Relaxed structures from a DFT study of Cd on Y's site in YOF (R-3m)

They can include metastable forms and reference structures, such as a clean host or a free molecule. Learned potentials proposed many of the starting structures, and made any amorphous part.

A periodic cell (CdF22O22Y21, charge -1), relaxed in DD-RSH-CAM:
66
Lattice="7.5924 -6.5752 0 -7.5924 -2.1917 6.2998 -1.8981 -7.6711 -6.2998" pbc="T T T"
F 0.045 -8.8 -5.638
Y 3.807 -13.161 -4.551
Y -1.894 -9.854 -4.557
Y 1.911 -9.867 -4.558
O -1.896 -7.674 -4.18
O 0.014 -10.953 -3.994
O 3.807 -10.973 -3.995
O 1.902 -7.676 -4.01
O 0.007 -13.147 -2.29
O -5.711 -9.872 -2.317
O -1.899 -9.896 -2.308
O 1.911 -9.869 -2.316
O 5.69 -9.847 -2.308
O -3.823 -6.563 -2.291
O 0.035 -6.563 -2.295
Y -3.79 -10.943 -1.751
Cd -1.896 -7.674 -1.806
Y 3.808 -10.976 -1.737
Y -0.001 -10.936 -1.739
Y -5.672 -7.676 -1.735
Y 1.884 -7.678 -1.746
Y 5.684 -7.667 -1.746
Y -0.017 -4.402 -1.73
F -5.68 -12.064 -0.709
F -1.902 -12.048 -0.699
F 1.888 -12.04 -0.674
F -7.596 -8.778 -0.691
F 3.78 -8.778 -0.698
F 1.913 -5.471 -0.679
F -0.011 -2.182 -0.69
F -3.903 -8.832 -0.626
F 0.103 -8.825 -0.625
F -1.895 -5.357 -0.624
F -1.893 -14.201 0.664
F -3.79 -10.997 0.706
F -0.021 -10.992 0.713
F -1.903 -7.662 0.729
F 5.644 -7.692 0.666
F -5.724 -7.643 0.709
F 1.923 -7.645 0.711
F -3.834 -4.373 0.714
F 0.04 -4.373 0.709
F 3.803 -4.381 0.692
Y -1.902 -12.057 1.743
Y -7.601 -8.773 1.749
Y -3.794 -8.758 1.722
Y -0.02 -8.754 1.719
Y 3.785 -8.768 1.739
Y -1.898 -5.485 1.724
Y -5.714 -5.478 1.751
Y 1.909 -5.473 1.755
O -1.907 -9.858 2.294
O 1.873 -9.859 2.297
O -7.608 -6.58 2.316
O -3.807 -6.567 2.302
O 0.01 -6.566 2.3
O 3.804 -6.575 2.309
O -1.904 -3.287 2.289
O -3.8 -8.762 4.001
O -0.013 -8.759 3.999
O -5.704 -5.478 4.006
O -1.893 -5.484 3.995
Y -3.798 -6.571 4.552
Y 0.003 -6.567 4.557
Y -5.708 -3.285 4.553
F -1.899 -7.667 5.611

A periodic cell (CdF22O22Y21, charge -2, net moment 1 μB), relaxed in DD-RSH-CAM with forces of up to 0.12 eV/Å left:
66
Lattice="7.5924 -6.5752 0 -7.5924 -2.1917 6.2998 -1.8981 -7.6711 -6.2998" pbc="T T T"
F 0.063 -8.811 -5.654
Y -1.886 -9.88 -4.558
Y 1.937 -9.874 -4.575
Y 3.803 -13.16 -4.549
O -1.887 -7.685 -4.216
O 0.063 -10.96 -4.023
O 3.834 -10.961 -4.024
O 1.926 -7.7 -4.038
O -1.895 -10.082 -2.379
O -3.973 -6.482 -2.354
O 0.196 -6.472 -2.358
O 0.013 -13.153 -2.288
O 1.932 -9.871 -2.344
O 5.688 -9.835 -2.317
Y -3.794 -10.956 -1.763
Y 0.015 -10.952 -1.754
Y 3.799 -10.968 -1.753
Cd -1.894 -7.682 -1.804
Y 1.9 -7.682 -1.756
Y -5.686 -7.676 -1.749
Y 5.685 -7.673 -1.747
Y -0.015 -4.388 -1.739
F -5.677 -12.075 -0.72
F -1.897 -12.086 -0.686
F -7.594 -8.781 -0.699
F 3.775 -8.776 -0.701
F -0.016 -2.172 -0.692
F 1.857 -12.026 -0.646
F -4.048 -8.906 -0.583
F 0.244 -8.908 -0.586
F 1.949 -5.441 -0.645
F -1.9 -5.198 -0.566
F -1.881 -14.212 0.66
F -3.766 -11.02 0.693
F -0.047 -10.996 0.727
F 5.63 -7.697 0.654
F -5.75 -7.621 0.726
F 1.926 -7.626 0.712
F -3.884 -4.372 0.725
F 0.067 -4.362 0.726
F 3.84 -4.384 0.687
F -1.911 -7.65 0.978
Y -1.9 -12.052 1.735
Y -3.797 -8.756 1.733
Y 3.769 -8.775 1.726
Y -0.027 -8.748 1.732
Y -1.91 -5.48 1.738
Y -7.582 -8.763 1.753
Y -5.737 -5.467 1.751
Y 1.922 -5.472 1.752
O -1.913 -9.871 2.308
O 1.851 -9.854 2.299
O -7.624 -6.554 2.303
O 3.791 -6.603 2.283
O -3.848 -6.55 2.32
O 0.033 -6.545 2.313
O -1.939 -3.29 2.262
O -3.794 -8.758 4.007
O -0.016 -8.754 4.007
O -5.715 -5.46 4.018
O -1.901 -5.491 3.997
O -3.831 -2.215 3.96
Y -3.812 -6.569 4.553
Y 0.005 -6.558 4.559
Y -5.709 -3.277 4.552
F -1.896 -7.666 5.597

A periodic cell (CdF22O22Y21, charge -3), relaxed in DD-RSH-CAM with forces of up to 0.10 eV/Å left:
66
Lattice="7.5924 -6.5752 0 -7.5924 -2.1917 6.2998 -1.8981 -7.6711 -6.2998" pbc="T T T"
F 0.032 -8.921 -5.68
Y 3.813 -13.173 -4.551
Y 1.893 -9.94 -4.581
Y -1.904 -9.865 -4.546
O -1.894 -7.679 -4.38
O 1.911 -7.833 -4.115
O 0.009 -10.992 -3.975
O 3.792 -10.993 -3.998
O 1.378 -5.786 -2.828
O -5.743 -9.87 -2.3
O -1.917 -9.932 -2.339
O 1.906 -9.89 -2.34
O 5.643 -9.826 -2.326
O -3.869 -6.554 -2.314
O -0.008 -13.171 -2.237
Cd -1.616 -7.489 -1.944
Y 1.887 -7.635 -1.803
Y 0.018 -4.435 -1.774
Y 3.79 -10.983 -1.743
Y -3.8 -10.937 -1.742
Y -0.011 -10.918 -1.728
Y -5.656 -7.666 -1.73
Y 5.69 -7.701 -1.724
F -5.685 -12.099 -0.722
F -1.916 -12.023 -0.737
F 1.876 -12.034 -0.666
F 3.721 -8.816 -0.676
F -0.065 -2.221 -0.682
F -3.995 -8.874 -0.574
F -7.598 -8.788 -0.617
F 0.252 -8.942 -0.52
F 1.899 -5.416 -0.47
F -1.97 -5.112 -0.493
F -1.962 -14.144 0.614
F -3.787 -11.044 0.664
F -0.058 -11.014 0.726
F 5.569 -7.733 0.664
F -5.744 -7.603 0.69
F 3.823 -4.408 0.708
F 1.921 -7.623 0.753
F -3.94 -4.38 0.807
F 0.016 -4.371 0.796
F -1.946 -7.641 0.86
Y -1.971 -12.031 1.734
Y -0.058 -8.751 1.742
Y 3.732 -8.785 1.75
Y -7.51 -8.71 1.786
Y -3.864 -8.743 1.776
Y -5.781 -5.508 1.814
Y -1.933 -5.481 1.764
Y 1.886 -5.494 1.81
O -1.935 -9.845 2.296
O 1.813 -9.844 2.323
O -3.842 -6.559 2.333
O -0.009 -6.571 2.341
O 3.789 -6.594 2.325
O -7.761 -6.505 2.258
O -1.958 -3.283 2.308
O -3.742 -8.831 4.047
O -0.032 -8.754 4.041
O -1.934 -5.502 4.02
O -5.746 -5.377 4.043
Y -3.931 -6.634 4.537
Y -0.047 -6.562 4.595
Y -5.727 -3.254 4.592
F -1.927 -7.689 5.621

A periodic cell (CdF22O22Y21, charge -4, net moment 1 μB), relaxed in DD-RSH-CAM with forces of up to 0.10 eV/Å left:
66
Lattice="7.5924 -6.5752 0 -7.5924 -2.1917 6.2998 -1.8981 -7.6711 -6.2998" pbc="T T T"
F 0.053 -8.882 -5.681
Y 1.899 -9.925 -4.582
Y 3.801 -13.16 -4.543
Y -1.877 -9.864 -4.528
O -1.985 -7.721 -4.431
O 0.023 -11.008 -3.999
O 3.805 -10.973 -4.013
O 1.313 -5.841 -2.783
O 1.935 -9.938 -2.353
O -1.944 -10.002 -2.334
O -5.752 -9.879 -2.303
O 5.654 -9.8 -2.34
O -3.958 -6.538 -2.322
O -0.006 -13.165 -2.248
Cd -1.541 -7.458 -2.015
Y 1.871 -7.699 -1.857
Y 3.817 -11.001 -1.767
Y -0.006 -10.891 -1.751
Y -0.007 -4.427 -1.807
Y -3.81 -10.945 -1.744
Y -5.685 -7.67 -1.721
Y 5.681 -7.687 -1.728
F -5.706 -12.11 -0.723
F -1.886 -12.065 -0.745
F 3.704 -8.841 -0.701
F -0.053 -2.208 -0.67
F 1.857 -12.028 -0.638
F -3.99 -8.872 -0.587
F -7.617 -8.785 -0.646
F 0.286 -8.931 -0.509
F 1.905 -5.31 -0.46
F -1.974 -5.054 -0.456
F -1.953 -14.154 0.624
F -3.74 -11.084 0.596
F 5.506 -7.732 0.612
F -0.074 -10.973 0.701
F -5.742 -7.616 0.696
F 1.925 -7.587 0.719
F 3.855 -4.407 0.712
F -1.92 -7.618 0.845
F -3.947 -4.37 0.809
F 0.001 -4.375 0.828
Y -1.948 -12.043 1.721
Y 3.732 -8.776 1.734
Y -3.829 -8.732 1.75
Y -0.059 -8.744 1.735
Y -5.778 -5.49 1.781
Y -1.931 -5.465 1.768
Y 1.888 -5.494 1.8
Y -7.528 -8.769 1.853
O -5.531 -10.02 2.134
O -7.704 -6.444 2.228
O -1.928 -9.837 2.279
O 1.807 -9.819 2.308
O -3.843 -6.553 2.325
O -0.007 -6.571 2.348
O 3.768 -6.609 2.319
O -1.973 -3.273 2.296
O -3.735 -8.807 4.042
O -0.036 -8.758 4.034
O -1.936 -5.495 4.018
O -5.737 -5.368 4.012
Y -3.94 -6.633 4.533
Y -0.038 -6.558 4.602
Y -5.734 -3.255 4.583
F -1.913 -7.672 5.607

A periodic cell (CdF22O22Y21, charge -5, net moment 2 μB), relaxed in DD-RSH-CAM with forces of up to 0.11 eV/Å left:
66
Lattice="7.5924 -6.5752 0 -7.5924 -2.1917 6.2998 -1.8981 -7.6711 -6.2998" pbc="T T T"
F 0.05 -8.916 -5.704
Y 1.898 -9.926 -4.571
Y 3.83 -13.159 -4.507
Y -1.87 -9.87 -4.513
O -1.971 -7.741 -4.472
O 0.032 -11.02 -3.996
O 3.802 -10.971 -4.012
O 1.35 -5.824 -2.825
O 1.939 -9.946 -2.355
O -1.942 -10.038 -2.327
O -5.762 -9.896 -2.289
O 5.638 -9.779 -2.337
O -3.968 -6.54 -2.294
O -0.007 -13.177 -2.249
Cd -1.436 -7.367 -1.924
Y 3.823 -10.987 -1.774
Y 0.005 -10.902 -1.751
Y 1.795 -7.671 -1.813
Y -0.019 -4.514 -1.78
Y -3.808 -10.952 -1.736
Y -5.686 -7.68 -1.715
Y 5.665 -7.696 -1.714
F -5.685 -12.13 -0.711
F -1.887 -12.09 -0.736
F 3.702 -8.86 -0.676
F -7.625 -8.787 -0.65
F -0.069 -2.225 -0.651
F 1.831 -12.022 -0.628
F -3.997 -8.892 -0.583
F 0.346 -9.024 -0.479
F 1.955 -5.201 -0.448
F -2.014 -4.99 -0.432
F -1.949 -14.164 0.627
F -3.731 -11.09 0.606
F 5.488 -7.726 0.621
F -0.111 -10.977 0.729
F -5.728 -7.611 0.676
F 1.959 -7.565 0.713
F -3.97 -4.378 0.84
F 3.887 -4.423 0.752
F -1.968 -7.634 0.882
F -0.007 -4.377 0.888
Y -1.942 -12.052 1.745
Y 3.725 -8.782 1.739
Y -0.083 -8.75 1.733
Y -7.552 -8.748 1.826
Y -3.87 -8.737 1.789
Y -5.789 -5.499 1.801
Y -1.925 -5.473 1.767
Y 1.89 -5.504 1.797
O -5.57 -10.02 2.1
O -7.688 -6.45 2.184
O -1.946 -9.832 2.295
O 1.788 -9.802 2.308
O -3.842 -6.552 2.338
O 3.773 -6.621 2.34
O -1.986 -3.273 2.303
O -0.006 -6.591 2.364
O -0.049 -8.768 4.046
O -1.925 -5.496 4.014
O -5.726 -5.357 4.011
O -3.747 -8.806 4.068
Y -3.939 -6.627 4.538
Y -0.04 -6.566 4.604
Y -5.754 -3.269 4.582
F -1.906 -7.661 5.612

A periodic cell (CdF22O22Y21, charge -5), relaxed in DD-RSH-CAM with forces of up to 0.11 eV/Å left:
66
Lattice="7.5924 -6.5752 0 -7.5924 -2.1917 6.2998 -1.8981 -7.6711 -6.2998" pbc="T T T"
F 0.06 -8.892 -5.697
Y 1.892 -9.923 -4.559
Y 3.803 -13.158 -4.505
Y -1.826 -9.872 -4.471
O -2.03 -7.758 -4.467
Y 0.055 -6.595 -4.427
O 0.063 -11.038 -3.988
O 3.811 -10.961 -4.028
O 1.256 -5.889 -2.72
O 5.664 -9.775 -2.354
O -1.982 -10.127 -2.311
O 1.984 -9.978 -2.339
O -4.06 -6.52 -2.308
O -0.023 -13.173 -2.24
Cd -1.4 -7.438 -2.102
Y 1.873 -7.763 -1.868
Y 3.873 -11.029 -1.781
Y -0.027 -4.411 -1.828
Y -3.849 -10.965 -1.731
Y 0.002 -10.86 -1.749
Y -5.724 -7.684 -1.696
Y 5.67 -7.685 -1.704
F -5.704 -12.145 -0.698
F -1.891 -12.124 -0.7
F 3.716 -8.877 -0.702
F 1.798 -12.033 -0.595
F -3.993 -8.868 -0.59
F -7.636 -8.79 -0.641
F -0.058 -2.233 -0.641
F 0.365 -8.946 -0.449
F 1.864 -5.151 -0.432
F -1.926 -4.971 -0.407
F -1.939 -14.183 0.65
F -3.72 -11.072 0.588
F 5.449 -7.707 0.589
F -0.118 -10.949 0.71
F -5.74 -7.627 0.718
F 1.963 -7.516 0.655
F 3.873 -4.44 0.738
F -1.915 -7.601 0.839
F -3.954 -4.394 0.802
F -0.008 -4.379 0.961
Y -1.94 -12.054 1.716
Y 3.731 -8.768 1.726
Y -3.818 -8.73 1.742
Y -0.079 -8.747 1.749
Y -5.774 -5.47 1.761
Y -1.928 -5.455 1.784
Y 1.892 -5.506 1.814
O -5.488 -10.019 2.133
O -7.669 -6.42 2.22
O -1.939 -9.822 2.288
O 1.797 -9.794 2.291
O -3.851 -6.558 2.333
O 3.749 -6.636 2.348
O -2.018 -3.271 2.302
O -0.009 -6.598 2.368
O -0.047 -8.775 4.048
O -1.945 -5.502 4.022
O -5.728 -5.352 3.987
O -3.884 -2.226 4.014
O -3.742 -8.799 4.057
Y -3.959 -6.636 4.544
Y -0.039 -6.559 4.621
Y -5.751 -3.258 4.588
F -1.91 -7.654 5.605

A periodic cell (CdF22O22Y21, charge +3, net moment 2 μB), relaxed in HSE06 with forces of up to 0.29 eV/Å left:
66
Lattice="7.5924 -6.5752 0 -7.5924 -2.1917 6.2998 -1.8981 -7.6711 -6.2998" pbc="T T T"
F -0.461 -8.527 -5.101
Y 3.528 -12.983 -4.997
Y 1.884 -9.805 -4.543
O 0.06 -11.028 -4.025
O 3.746 -11.048 -3.976
O 1.997 -14.128 -3.938
O -2.608 -7.129 -3.182
O -3.508 -6.672 -2.517
O -0.041 -6.668 -2.366
O -0.042 -13.214 -2.282
O -5.712 -9.883 -2.332
O -1.839 -9.926 -2.342
O 1.944 -9.776 -2.312
O 5.701 -9.824 -2.34
Y 0.089 -11.028 -1.769
Y 1.947 -7.62 -1.777
Y -0.047 -4.425 -1.758
Y -3.813 -10.948 -1.742
Y 3.831 -10.712 -1.671
Y -5.856 -7.801 -1.685
Cd -1.455 -8.012 -1.392
F 2.192 -12.203 -1.098
F -3.83 -8.661 -0.77
F 1.851 -5.512 -0.762
F -1.946 -12.158 -0.666
F -7.566 -8.867 -0.651
F -2.026 -5.452 -0.743
F 0.027 -2.234 -0.675
F 3.946 -8.649 -0.628
F -5.902 -11.863 -0.547
F 0.316 -8.954 -0.505
F 3.697 -4.314 0.517
F 0.108 -11.21 0.553
F -5.744 -7.57 0.634
F -3.775 -10.98 0.672
F -1.832 -7.689 0.741
F -0.019 -4.456 0.671
F -3.901 -4.317 0.653
F -1.925 -14.51 0.799
F 2.012 -7.598 0.756
F -1.596 -0.902 0.911
Y -1.871 -12.069 1.705
Y -3.728 -8.779 1.673
Y -7.426 -8.655 1.701
Y -5.699 -5.455 1.744
Y -1.956 -5.503 1.704
Y 1.867 -5.514 1.747
Y -0.009 -2.443 1.704
Y 3.8 -8.762 1.766
Y 0.051 -8.732 1.773
O -1.813 -9.9 2.229
O -5.636 -9.811 2.229
O -3.821 -6.59 2.218
O 1.893 -9.85 2.302
O -7.609 -6.575 2.319
O -0.034 -6.549 2.309
O -1.934 -3.321 2.264
O -3.758 -8.783 3.925
O 0.009 -8.742 4.009
O -5.726 -5.49 3.96
O -1.995 -5.444 4.007
Y -3.87 -6.587 4.437
Y -1.842 -9.85 4.471
Y -0.061 -6.551 4.52
Y -5.734 -3.317 4.519
F -1.963 -7.665 5.462

A periodic cell (CdF22O22Y21, charge +3, net moment 2 μB), relaxed in DD-RSH-CAM with forces of up to 0.52 eV/Å left:
66
Lattice="7.5924 -6.5752 0 -7.5924 -2.1917 6.2998 -1.8981 -7.6711 -6.2998" pbc="T T T"
F -0.417 -8.553 -5.094
Y 3.506 -12.978 -5.004
Y 1.887 -9.8 -4.541
O 0.071 -11.037 -4.022
O 3.736 -11.048 -3.983
O 1.987 -14.134 -3.944
O -2.582 -7.061 -3.205
O -3.422 -6.677 -2.469
O 5.693 -9.819 -2.355
O -0.034 -6.678 -2.351
O -0.059 -13.222 -2.278
O -1.835 -9.938 -2.339
O 1.946 -9.752 -2.304
Y 0.092 -11.033 -1.779
Y 1.938 -7.603 -1.785
Y -0.054 -4.429 -1.754
Y -3.81 -10.957 -1.745
Y 3.825 -10.69 -1.663
Y -5.868 -7.805 -1.69
Cd -1.453 -8.035 -1.357
F 2.23 -12.226 -1.206
F -3.843 -8.643 -0.779
F 1.854 -5.517 -0.768
F -1.963 -12.17 -0.66
F -2.023 -5.391 -0.71
F 0.008 -2.227 -0.673
F -7.56 -8.872 -0.649
F 3.988 -8.642 -0.608
F -5.905 -11.879 -0.544
F 0.296 -8.965 -0.49
F 0.134 -11.262 0.519
F 3.687 -4.332 0.503
F -5.765 -7.56 0.628
F -3.957 -4.31 0.637
F -3.779 -10.961 0.659
F -0.001 -4.445 0.681
F -1.941 -14.518 0.797
F -1.834 -7.681 0.751
F 1.999 -7.606 0.759
F -1.522 -0.853 1.003
Y -1.88 -12.081 1.698
Y -3.731 -8.778 1.668
Y -7.429 -8.663 1.701
Y -1.952 -5.499 1.71
Y 1.868 -5.519 1.749
Y -0.002 -2.44 1.706
Y 3.784 -8.772 1.77
Y 0.056 -8.726 1.779
Y -5.714 -5.457 1.759
O -1.808 -9.902 2.21
O -5.636 -9.8 2.219
O -3.826 -6.583 2.219
O 1.88 -9.854 2.313
O -7.621 -6.589 2.327
O -0.039 -6.549 2.308
O -1.94 -3.322 2.254
O -3.76 -8.78 3.911
O 0.008 -8.741 4.008
O -5.732 -5.496 3.966
O -1.996 -5.447 4.005
O -3.818 -2.221 3.969
Y -1.844 -9.851 4.437
Y -3.871 -6.588 4.434
Y -0.071 -6.552 4.521
Y -5.736 -3.321 4.522
F -1.975 -7.678 5.464
